Simulation summary

compound	space group	measured	method	result
CaBi$_2$	#63	Debye temperature 157 K (orthorhombic ZrSi2 type, single crystal, calorimetric, low-temperature specific heat in 500 Oe)	HSEsol	Debye temperature 168 K
Ba2In2Se5	Pbca	volume 30.57 Å³/atom (diffraction)	B3LYP	volume 34 Å³/atom